Simulation summary

Formula	Space group	Case	Theory	Remark	Result	expt.
triclinic TiTlAsSe5	P-1	-	PBE	-	density 4.850 g cm⁻³; ⟨dNN⟩ 2.491 Å; a 7.017 Å; b-axis length 7.431 Å; c lattice constant 10.32 Å; mean nearest-neighbour (NN) distance of arsenic for a coordination number of 4 2.361 Å	-
orthorhombic MoTa2	Fmmm	-	PW91	-	density of electronic states g(E) within roughly 0.2 eV on either side of the Fermi level 0.918 states/eV per atom; mean Fermi speed 5.473 10⁵ m/s	-
orthorhombic Al2CuCo (010)	Pmc21	film thickness 15.3 Å	vdW-DF-C09	-	calculated bandgap 0.00 eV	-
cubic Yb4Se3S	Pm-3m	-	r²SCAN+rVV10	-	directionally averaged hole effective mass (harmonic mean) 0.365 mₑ	-
PbF2	-	thin (001)-oriented layer, ca. 8 Å thick, outermost lead exchanged for cadmium	HSE06	-	calculated bandgap 5.21 eV	-
orthorhombic GeSnO4 (010)	Cmmm	film thickness 13.3 Å	PBE	-	surface energy 0.93 J/m^2	-
Na2BrCl	P4/mmm	-	PBE	doubtful: it includes the strain energy of another functional's geometry	mixing enthalpy with respect to Fm-3m NaCl and Fm-3m NaBr 11.42 meV/atom	-
ZrHfSi2	-	thin (100)-oriented layer, around 11 Å in thickness, indices relative to the ordered structure's axes, outermost Zr exchanged for Sc	PBE	-	work function φ 3.55 eV	-
monoclinic CdZn2Mg4O7	C2/m	-	r²SCAN+rVV10	-	enthalpy of formation -2.32 eV atom⁻¹	-
MoFeCuMg	P4mm	-	PET-OMat-S (machine-learned potential)	-	enthalpy of formation 0.28 eV atom⁻¹	-
tetragonal CuBa2HgO4	P4/mmm	Ag replacing Cu (AgCu), 1 out of 4	LDA	-	density of electronic states g(E) within roughly 0.4 eV on either side of the Fermi level 0.113 states/eV per atom	-
Ti3Ta2NbC6	C2/m	-	PET-OMat-S (machine-learned potential)	-	enthalpy of formation -0.79 eV atom⁻¹	-
rhombohedral GaInAsBi (11-20)	R3m	film thickness 8.9 Å	PET-MAD-S 1.6 (machine-learned potential)	-	surface energy 0.45 J/m^2	-
trigonal SnZnAs2	P3m1	neutral Zn vacancy defect (VZn), 36-site supercell	PBE	-	average outward breathing displacement of the defect's nearest neighbours -0.169 Å; maximum host-atom displacement Δr_max 0.169 Å	-
trigonal Hg2SSe	P3m1	-	PBE	-	volume 28.9 Å3/atom	-
rhombohedral ZnHg4Se5 (11-20)	R3m	film thickness 8.7 Å	PBE	-	surface energy 0.11 J/m^2	-
Cr2Tl	I4/mmm	neutral Tl vacancy, 27-atom cell, Tl-rich	PET-MAD-S 1.6 (machine-learned potential)	-	formation energy -0.17 eV	-
byströmite (MgSb2O6)	-	-	PBEsol	-	volume 11.3 Å3/atom	volume 10.97 Å³/atom (diffraction)
cubic Al12W	Im-3	neutral W-on-Al antisite (WAl), supercell size: 26 atoms, chemical potential limit: Al-rich	PBE	-	formation energy 2.00 eV	-
vacancy-ordered double perovskite WRb2Cl6 (111)	Fm-3m	film thickness 11.4 Å	PBEsol	-	density of electronic states g(E) within roughly 0.2 eV on either side of the Fermi level 1.224 states/eV per atom	-
hexagonal ZrSiC2 (10-10)	P63mc	film thickness 14.2 Å	PBEsol	-	E_vac − E_CBM 3.00 eV	-
In5GaTe6	-	sheet	HSE06@PBE	-	calculated bandgap 1.98 eV	-
ecandrewsite (TiZnO3)	-	(0001) surface, film thickness 9.2 Å	HSE06	-	calculated bandgap 4.90 eV	bulk TiZnO3 (R-3): band gap 3.1 eV
half-Heusler BiNiY	-	-	MACE-MPA-0+D3(BJ) (machine-learned potential)	-	volume 22.2 Å3/atom	-
cubic Fe	Fm-3m	-	r2SCAN	doubtful	density of electronic states g(E) within roughly 0.2 eV on either side of the Fermi level 1.538 states/eV per atom; mean Fermi speed 3.882 10⁵ m/s	-
CuAlSi2O6	C2/c	Ge substituting for Al, 1 in 4	PBEsol	-	ΔE_sub 5.62 eV	-
zincblende ZnS	-	neutral S vacancy defect (VS), 32-site supercell	LDA	-	average outward breathing displacement of the defect's nearest neighbours -0.349 Å; maximum host-atom displacement Δr_max 0.349 Å	-
orthorhombic Zn4MgS5	Imm2	-	PBEsol	-	volume 19.8 Å3/atom	-
tetragonal GeAlAsSe	P4/mmm	-	PBE	-	enthalpy of formation -0.20 eV atom⁻¹	-
MgHgSeTe	R3m	Tl substituting for Hg, 14.3% Tl	LDA	doubtful	net spin magnetisation per cell 0.000 μ_B; maximum site-projected spin moment 0.000 μ_B	-
tetragonal ZnIr2B2	I4/mmm	Au replacing Zn (AuZn), 1 out of 5	PBEsol	-	a 2.952 Å; c lattice constant 12.90 Å; average bond length at the dopant site (12 nearest neighbors) 2.780 Å; ΔV/V (per-atom volumes) 2.072 %	-
cubic SnOS	P213	F replacing O (FO), 1 out of 16	PBE	-	calculated gap between the highest occupied and lowest unoccupied levels 0.000 eV	-